crystal	space group	theory	V/N [Å3/atom]	measured
ThCr2B6	Immm	r2SCAN	9.4	volume = 9.67 Å³/atom (diffraction)
ordered Ga0.6Al0.4Sb0.2As0.8	Cm	r2SCAN	23.9	-